Crystal; Symmetry; Case; Functional; Result; experiment
FePd2Be3; P4/mmm; -; r²SCAN; incompressibility 167 GPa; -
ScMnC2; No. 194; non-spin-polarized; r²SCAN; "modulus of rigidity 136 GPa; E 339 GPa"; -
Nb2Co2GeSi; R3m; -; r²SCAN; volume per atom 14.9 Å3/atom; -
RbFeTcO5; C2/m; -; r2SCAN+U; magnetization M 0.50 μB/atom; -
BeV2O4; No. 88; -; r2SCAN+U; calculated band gap 1.04 eV; -
Zr2MnN; Cmcm; -; r2SCAN+rVV10; "crystal density 6.56 g/cm3; decomposition energy (negative if stable) 86 meV/atom; cohesive energy Ec 6.08 eV per atom; density of states at the Fermi level 0.44 per eV per atom"; -
Ca3Ga2P4; C2/c; -; r²SCAN; "crystal density 3.18 g/cm3; decomposition energy (negative if stable) -3 meV/atom; cohesive energy Ec 3.88 eV per atom"; density = 3.174 g/cm³ (monoclinic, single crystal, 200 K, X-ray density)
CuAl; No. 221; -; r²SCAN; volume per atom 12.9 Å3/atom; CuAl (C2/m): volume = 14.03 Å³/atom (diffraction)
BaCrRuH6; No. 109; -; r²SCAN; E_f -0.27 eV per atom; -
BaNiVS3; No. 63; -; r²SCAN; "crystal density 4.76 g/cm3; decomposition energy (negative if stable) 29 meV/atom; cohesive energy Ec 4.78 eV per atom; density of states at the Fermi level 0.40 per eV per atom"; -
scheelite calcium tungstate; -; -; GGA-PBE; "crystal density 5.90 g/cm3; decomposition energy (negative if stable) -123 meV/atom; cohesive energy Ec 6.46 eV per atom"; density = 6060 kg/m³
KNiI4; I41/a; -; r2SCAN+rVV10; "crystal density 4.21 g/cm3; cohesive energy Ec 2.52 eV per atom"; -
CaLaNiO4; No. 107; -; r²SCAN; volume per atom 12.3 Å3/atom; -
Bi2ZnTiO6 (bismuth zinc titanate); No. 25; -; HSE06+D3; volume per atom 13.2 Å3/atom; -
Ni8Pd4Te5; No. 87; -; r²SCAN; E_f -0.07 eV per atom; -
ZrNi2P2; I4/mmm; -; r²SCAN; incompressibility 189 GPa; -